As measured, SiC (24-layer polytype, R3m) has a volume of 10.37 Å³/atom (diffraction). When silicon carbide (Cmmm) is calculated with LDA, the cell volume per atom is 14 Å3/atom.

We ran PET-OMat-S (machine-learned potential) on Ti₂CGe MAX phase and found that its cell volume per atom is 13 Å3/atom.

When FeSi-type TcSi is calculated with PET-OMAD-S (machine-learned potential), the cell volume per atom is 13 Å3/atom.

In experiments on GeTe (Fm-3m), the volume is 27.27 Å³/atom (diffraction). We ran PBE on alpha-germanium telluride (R3m) and found that its cell volume per atom is 28 Å3/atom.

We ran rigid-ion Morse (force field) on ZnMg₃O₄ (P4/mmm) and found that its cell volume per atom is 9 Å3/atom.

In the lab, SrCl2 (Fm-3m) at ambient pressure shows a volume of 28.23 Å³/atom (diffraction). We ran revPBE+D3 on cubic strontium chloride (at 1.5 gigapascals) and found that its cell volume per atom is 28 Å3/atom.

As measured, MgPd (Pm-3m) has a volume of 15.78 Å³/atom (diffraction). We ran PET-OMAD-S (machine-learned potential) on CsCl-type MgPd (Pm3̄m) and found that its cell volume per atom is 16 Å3/atom.

We ran MACE-MPA-0 (machine-learned potential) on Ni3ZnN (Pm-3m) and found that its cell volume per atom is 11 Å3/atom.

When WTa (P4/nmm) (SL with (m, n) = (2, 2)) is calculated with EAM (force field), the cell volume per atom is 17 Å3/atom.

When YAlN2 (P3m1) (-1% biaxial strain in the (0001) plane) is calculated with PET-OMat-S (machine-learned potential), the cell volume per atom is 14 Å3/atom.

When SrGa2 (P6/mmm) is calculated with r²SCAN, the cell volume per atom is 26 Å3/atom.

We ran WC on GaBP₂ (P3m1) (at 3 gigapascals) and found that its cell volume per atom is 15 Å3/atom.

In the lab, unstrained AlH3 (Pnnm) shows a volume of 9.52 Å³/atom (293 K, diffraction). We ran PBEsol on aluminum hydride (R3̄c) (biaxially strained by +1.5% in the (0001) plane) and found that its cell volume per atom is 8 Å3/atom.

In experiments on Lu (P63/mmc), the volume is 29.50 Å³/atom (diffraction). We ran PET-MAD-S 1.6 (machine-learned potential) on lutetium (P6₃/mmc) and found that its cell volume per atom is 28 Å3/atom.

Experimentally, LaIrSi3 (I4mm) has a volume of 17.99 Å³/atom (diffraction). We ran PBE on LaIrSi3 (I4mm) and found that its cell volume per atom is 18 Å3/atom.

When BN (F-43m) is measured, the volume is 5.91 Å³/atom (diffraction). We ran rVV10 on boron nitride (P6̄m2) (initial structure: WC type) and found that its cell volume per atom is 6 Å3/atom.

When HfSiC₂ (R3m) (biaxially strained by +2.4% in the (0001) plane) is calculated with MACE-MPA-0 (machine-learned potential), the cell volume per atom is 14 Å3/atom.

When YGaN2 (P3m1) (-2% biaxial strain in the (0001) plane) is calculated with PBE, the cell volume per atom is 15 Å3/atom.

We ran LDA on Al2AsSb (P-4m2) (+2.4% uniaxial strain along [001]) and found that its cell volume per atom is 25 Å3/atom.

We ran PET-OMAD-S (machine-learned potential) on HgCd₂S₃ (Imm2) and found that its cell volume per atom is 25 Å3/atom.

When Cd2TeS (Cm) is calculated with PBEsol, the cell volume per atom is 29 Å3/atom.

Measurements on SiO2 (P3221) at ambient pressure find a volume of 12.56 Å³/atom (298 K, diffraction). When β-cristobalite silica (I4̄2d) (at 4 gigapascals) is calculated with Tersoff (force field), the cell volume per atom is 15 Å3/atom.

When rhombohedral sodium azide is calculated with MACE-MPA-0+D3(BJ) (machine-learned potential), the cell volume per atom is 15 Å3/atom.

Experimentally, NaNCO (R3m) has a volume of 13.93 Å³/atom (diffraction). We ran LDA on NaNCO (R3m) and found that its cell volume per atom is 13 Å3/atom.

Measurements on ZnF2 (P42/mnm) at ambient pressure find a volume of 11.56 Å³/atom (diffraction). When rutile zinc fluoride (at 12 gigapascals) is calculated with LDA, the cell volume per atom is 10 Å3/atom.

When unstrained ZnS (F-43m) is measured, the volume is 19.09 Å³/atom (diffraction). We ran PET-MAD-S 1.6 (machine-learned potential) on zinc-blende ZnS (F4̄3m) (uniaxially strained by +0.5% along [111]) and found that its cell volume per atom is 20 Å3/atom.

In experiments on Hf (P63/mmc), the volume is 22.38 Å³/atom (diffraction). We ran PET-OMAD-S (machine-learned potential) on hcp hafnium (P6₃/mmc) and found that its cell volume per atom is 22 Å3/atom.

Measurements on unstrained NaBr (Fm-3m) find a volume of 26.65 Å³/atom (305 K, diffraction). We ran PBEsol on B1 sodium bromide (biaxially strained by +3% in the (111) plane) and found that its cell volume per atom is 27 Å3/atom.

In the lab, ScB2 (P6/mmm) at ambient pressure shows a volume of 10.08 Å³/atom (diffraction). We ran PBEsol on AlB2-type scandium diboride (P6/mmm) (at 10 gigapascals) and found that its cell volume per atom is 9 Å3/atom.

Experiment gives MoB (I41/amd) a volume of 10.23 Å³/atom (diffraction). We ran PBEsol on MoB (P-6m2) and found that its cell volume per atom is 11 Å3/atom.

As measured, unstrained CdTe (F-43m) has a volume of 34.01 Å³/atom (diffraction). When cubic cadmium telluride (uniaxially strained by -1.5% along [001]) is calculated with PBEsol, the cell volume per atom is 34 Å3/atom.

Experimentally, BaAlGeH (P3m1) has a volume of 21.32 Å³/atom (300 K, diffraction). When BaAlGeH (P3m1) is calculated with PBE, the cell volume per atom is 22 Å3/atom.